First-principles data

When RuIrCo in P3m1 is calculated with PET-OMat-S (machine-learned potential), the Voigt–Reuss–Hill shear modulus is 160.3 GPa, the E_Hill is 396.2 GPa, the c11 is 505.2 GPa, the c12 is 143.7 GPa, the c13 is 110.3 GPa and the c33 is 509.3 GPa.

We ran PET-OMat-S (machine-learned potential) on FeSb2 in Pnnm and found that its cell volume per atom is 20 A^3/atom. Measurements on it find a volume of 20.32 Å³/atom (diffraction).

We ran PBEsol on Sb2GaPAs2 in Immm (under 2 GPa pressure) and found that its D(E) averaged from about 0.2 eV below to about 0.2 eV above E_F is 0.378 states/eV per atom.

When ThNi2 in Fd-3m is calculated with MACE-MPA-0 (machine-learned potential), the cell volume per atom is 17 A^3/atom. When ThNi2 (P6/mmm) is measured, the volume is 17.34 Å³/atom (diffraction).

When MgAgZn2 in Fm-3m (under 8 GPa pressure) is calculated with PBE+D3(BJ), the D(E) averaged from about 0.2 eV below to about 0.2 eV above E_F is 0.207 states/eV per atom and the avg. Fermi velocity v_F is 13.41 10⁵ m/s.

When BaSbCl in Cc is calculated with SevenNet-0+D3(BJ) (machine-learned potential) (remark: doubtful: it relaxed to a cell whose proportions differ from the given one's by over 8%), the minimum optical phonon frequency ω_min at the Γ point (imaginary modes negative) is 32.49 1/cm.

We ran HSE06@PBE on CuPt-ordered GaAlAs2 in R3m (+1.5% uniaxial strain along [1-100]) and found that its calculated direct gap E_g,dir is 1.191 eV.

When ScTaH2 in Pmmm is calculated with PBEsol, the formation enthalpy is -0.4 eV per atom.

When wurtzite aluminium phosphide in P63mc (under 2 GPa pressure) is calculated with PBEsol (remark: without LO-TO splitting), the highest-frequency Γ mode without LO–TO splitting is 444 1/cm.

When Fe4CoPt2Ni in Cm is calculated with PBEsol, the cell volume per atom is 12 A^3/atom.

When TlGaSeTe in P4mm is calculated with SCAN, the D(E) averaged from about 0.2 eV below to about 0.2 eV above E_F is 0.353 states/eV per atom and the avg. Fermi velocity v_F is 7.217 10⁵ m/s.

When Ga3As2Bi in I-4m2 (lattice fixed to that of Ga3As2Sb) is calculated with PBE, the mean nearest-neighbor separation is 2.530 angstrom and the average nearest-neighbor distance at the 4-coordinate Bi site is 2.682 angstrom.

When SrMgF4 in P4/mmm is calculated with PBEsol, the calculated density is 4.012 g/cm³, the mean nearest-neighbor separation is 2.271 angstrom, the cell length a is 3.755 angstrom, the cell length c is 5.517 angstrom and the average nearest-neighbor distance at the 8-coordinate Mg site is 2.240 angstrom. As measured, SrMgF4 (Cmcm) has a density of 3.9 g/cm³ (X-ray density, X-ray powder diffraction).

When a two-dimensional (2D) nanosheet of Sn2SeTe (strained +2% along both in-plane axes) is calculated with GLLB-SC (remark: doubtful), the electron effective mass m* is 0.12 m_0.

When Sn3Ge3SeS2Te3 in Cm is calculated with GLLB-SC, the calculated direct gap E_g,dir is 0.926 eV.

When InGaN2 in Pmc21 is calculated with r²SCAN, the calculated band-gap energy is 0.9 eV. As measured, In0.5Ga0.5N (alloy, wurtzite, P63mc) has a band gap of 1.75 eV (film, 295 K, optical absorption).